First-principles data

rhombohedral KBe₂BO₃Cl₂ (No. 155) | SCAN | calculated electronic band gap: 6.29 eV
monoclinic YCuPbS₃ (No. 11) | r2SCAN | volume: 21.7 Å^3/atom
MoCo3Si4 (R3), -0.5% biaxial strain in the (0001) plane | r2SCAN | volume: 11.7 Å^3/atom
Mo2AuSe4 (Fd-3m) | LDA (remark: not the ground state; doubtful) | volume: 20.8 Å^3/atom
rhombohedral FrCrF₆ (No. 166), ferromagnetic configuration | r2SCAN | length of lattice vector a: 7.936 Å | lattice parameter c: 7.917 Å | ρ: 4.488 g/cm3 | average distance from each atom to its closest neighbor: 1.951 Å
SrPbPBr (Pmm2) | rVV10 | volume: 41.3 Å^3/atom
tetragonal ordered Ga₀.₅Al₀.₅As (No. 115), sheared by +1.8% between the [100] and [001] axes | LDA | directionally averaged hole effective mass (harmonic mean): 0.164 m_0 | energy difference ΔE with respect to the unstrained lattice: 1.274 meV per atom | shearing stress: 1.017 GPa
tetragonal Ca₃HfTiO₇ (No. 107), under an applied pressure of 12 GPa | DD-PBE0 | calculated minimum direct energy gap: 4.136 eV
triclinic Pb₂SnSi₃C₆ (No. 1) | SOGGA | heat of formation: 0.81 eV atom⁻¹
triclinic AlPO₂Se₂ (No. 1) | AM05 | directionally averaged hole effective mass (harmonic mean): 1.113 m_0
B19 TiPt, [010] axis strained uniaxially by +1.5% | r2SCAN | longest Pt–neighbour distance in the first coordination sphere: 2.930 Å | average transverse strain: -0.356 %
B2 PdCu | r²SCAN-L | volume: 13.6 Å^3/atom [measured: volume 13.34 Å³/atom (diffraction)]
hexagonal NaSnAs (No. 186) | r²SCAN0 | calculated electronic band gap: 1.46 eV [measured: band gap 0.65 eV (powder, diffuse reflectance)]
trigonal Cd₅ZnSSe₅ (No. 156), biaxial ε_∥ = -3%, (0001) plane | GLLB-SC | calculated minimum direct energy gap: 1.265 eV
orthorhombic Ti₄RuCu₃ (No. 25) | PET-OMat-S (machine-learned potential) (remark: without LO-TO splitting) | highest optical phonon frequency at Γ: 291 cm-1
orthorhombic RhIn₂ (No. 62) | PET-OMat-S (machine-learned potential) (remark: doubtful: it relaxed to a cell whose proportions differ from the given one's by over 8%) | heat of formation: -0.30 eV atom⁻¹